First-principles data

[DFT-PBE] SnSi2 (P3m1), (0001) biaxial strain, ε = -1.2%: atomic volume = 24.6 A^3/atom
[PET-MAD-S 1.6 (machine-learned potential)] Zn2STe (P3m1), at 1 gigapascals: atomic volume = 23.6 A^3/atom
[PET-OMat-S (machine-learned potential)] AlScN2 (I41/amd): atomic volume = 10.1 A^3/atom
[rVV10] brucite (H2MgO2): atomic volume = 8.1 A^3/atom; vs lab value: volume 8.15 Å³/atom (diffraction)
[LAK] SnTiBa2O6 (P4/mmm), under uniaxial strain of +3% in the [110] direction: atomic volume = 14.0 A^3/atom
[DFT-PBE] Li6SbBi (R-3m), (0001) biaxial strain, ε = +1%: atomic volume = 18.8 A^3/atom
[PET-OMat-S (machine-learned potential)] MoTi2NbN4 (P4/mmm), at 4 gigapascals: atomic volume = 10.0 A^3/atom
[PET-OMAD-S (machine-learned potential)] MgCdZn8Se10 (P3m1), +3% biaxial strain in the (10-10) plane: atomic volume = 24.1 A^3/atom
[DFT-PBE] VRb4S4 (P-43m), (110) biaxial strain, ε = +1%: atomic volume = 33.9 A^3/atom
[DFT (r2SCAN)] Ca2TiSnO6 (P4/mmm): atomic volume = 12.3 A^3/atom
[GFN1-xTB (tight binding)] Ge7Si3 (R3m), (0001) biaxial strain, ε = +3%: atomic volume = 24.6 A^3/atom
[PET-MAD-S 1.6+D3(BJ) (machine-learned potential)] ZnHgSeTe (Pmm2), +3% biaxial strain in the (001) plane: atomic volume = 28.9 A^3/atom
[optB88-vdW] beta-BiI (C2/m), +0.5% biaxial strain in the (100) plane: atomic volume = 41.6 A^3/atom; vs lab value: unstrained BiI (C2/m): volume 39.78 Å³/atom (diffraction)
[DFT (r2SCAN)] Sc2V2GeSi (P4mm): atomic volume = 16.8 A^3/atom
[revTPSS] ZrHf3O8 (P-42m): atomic volume = 11.1 A^3/atom
[DFT-PBEsol] Ge2SeTe (P4/mmm): atomic volume = 23.6 A^3/atom